Compound	Symmetry	Case	Functional	Remark	Result	measured
ZrNbN2	P4/mmm	+2% uniaxial strain along [001]	LAK	-	density of states within about 0.2 eV of the Fermi level 0.421 states/eV per atom	-
AlSc₂As₃	P6̄m2	-	PBE	-	density of states within about 0.2 eV of the Fermi level 0.194 states/eV per atom	-
MoWS₂Te₂	-	2D sheet	PBEsol	-	mean electron effective mass 0.49 electron masses	-
GeSn9	R3m	-	MACE-MPA-0 (machine-learned potential)	-	bulk modulus 37 GPa	-
VFeBa₂O₆	Pmm2	under biaxial strain of -4.5% in the (100) plane	PBEsol	doubtful	energy relative to the unstrained cell 25.29 meV/atom	-
corundum V2O3	R-3c	+1.2% uniaxial strain along [0001]	MACE-MPA-0 (machine-learned potential)	doubtful: it relaxed to a cell whose proportions differ from the given one's by over 8%	volume 10.7 Å³ per atom	unstrained V2O3 (R-3c): volume = 9.91 Å³/atom (diffraction)
tungsten difluoride dioxide	Pmc2₁	under biaxial strain of +1% in the (100) plane	LDA	-	calculated band gap 1.95 eV	-
Al₄P₃As	Amm2	under uniaxial strain of +1.2% in the [010] direction	r2SCAN	without LO-TO splitting	highest zone-center phonon frequency 428 cm⁻¹	-
B20 CoSi	P213	-	PBEsol	-	volume 10.6 Å³ per atom	-
CdMgTe₂	I4̄2d	-	optB88-vdW	-	volume 34.9 Å³ per atom	-
Hf3ZrO8	P-4m2	-	PBE	-	mean electron effective mass 1.10 electron masses	-
NbTaSc₂O₈	I4̄	under biaxial strain of -3% in the (001) plane	PBEsol	-	energy relative to the unstrained cell 29.52 meV/atom; mean in-plane stress, positive in tension -15.45 GPa	-
Ti3MoN2	Imm2	+3% uniaxial strain along [001]	PBEsol	-	calculated band gap 0.00 eV	-
tungsten disulphide	P6₃/mmc	(0001)-plane biaxial strain: +1%, cell clamped out of plane	GW (G₀W₀@LDA)	-	calculated band gap 1.38 eV	unstrained WS2 (P63/mmc): band gap = 1.4 eV (indirect, bulk)
Cd2ZnS2Se	P3m1	-	PET-OMat-S (machine-learned potential)	-	formation energy -0.64 eV per atom	-
In₂LiAgPt₄	P4/mmm	constrained to the Pt₄AgCuIn₂ lattice	LDA	-	mean distance to the nearest neighbour 2.742 Å; mean distance from the Li site to its 12 nearest neighbours 2.762 Å	-